PbF2 (Fm-3m): calculated and measured properties

Volume
- calculated, optB86b-vdW: 17.46 Å³/atom
- calculated, SevenNet-0 (machine-learned potential): 18.01 Å³/atom
- calculated, DFT-PBEsol: 17.05 Å³/atom
- calculated, DFT-r2SCAN: 17.3 Å³/atom
- calculated, PBEsol0: 16.89 Å³/atom
- calculated, DFT-HSE06: 17.58 Å³/atom
- calculated, revTPSS: 17.45 Å³/atom
- calculated, DFT (LDA): 16.31 Å³/atom
- calculated, DFT-PBE: 17.94 Å³/atom
- calculated, PBE0: 17.55 Å³/atom
- calculated, BEEF-vdW: 18.55 Å³/atom
- calculated, r2SCANh: 17.23 Å³/atom
- calculated, rMS-RPBEl: 18.16 Å³/atom
- calculated, WC: 17.11 Å³/atom
- lab: 17.46 Å³/atom (diffraction)
- lab: 17.38 Å³/atom (diffraction)
- lab: 18.02 Å³/atom (diffraction)

Lattice constant a
- calculated, PBE0: 5.95 Å
- calculated, HSEsol: 5.877 Å
- calculated, DFT (LDA): 5.812 Å
- calculated, PBE+D3: 5.963 Å
- calculated, B3LYP: 6.003 Å
- calculated, OFR2: 5.887 Å
- calculated, DFT-HSE06: 5.952 Å
- calculated, r2SCAN0: 5.903 Å
- calculated, DFT-r2SCAN: 5.919 Å
- calculated, RPBE: 6.099 Å
- calculated, vdW-DF3-opt2: 5.937 Å
- calculated, BEEF-vdW: 6.06 Å
- calculated, DFT-PBE: 5.994 Å
- calculated, DFT-PBEsol: 5.893 Å
- lab: 5.94 Å (β, fluorite)
- lab: 5.93 Å (β, fluorite, 298 K)
- lab: 5.939 Å (powder XRD)

Highest zone-center phonon (calculated without LO-TO splitting)
- calculated, DFT-PBEsol: 250.8 cm⁻¹
- calculated, PBE0: 243 cm⁻¹
- calculated, WC: 251.3 cm⁻¹
- calculated, OFR2: 251 cm⁻¹
- calculated, DFT-PBE: 237.5 cm⁻¹
- calculated, DFT-r2SCAN: 250 cm⁻¹
- calculated, r2SCAN0: 251 cm⁻¹
- calculated, HSEsol: 251 cm⁻¹
- calculated, DFT (LDA): 260.2 cm⁻¹
- calculated, PET-OMAD-S (machine-learned potential): 238.5 cm⁻¹
- calculated, DFT-HSE06: 242 cm⁻¹
- calculated, revPBE: 227 cm⁻¹
- calculated, r2SCAN+D4: 245 cm⁻¹
- calculated, BEEF-vdW: 234 cm⁻¹
- lab: 257 cm⁻¹ (300 K, Raman scattering)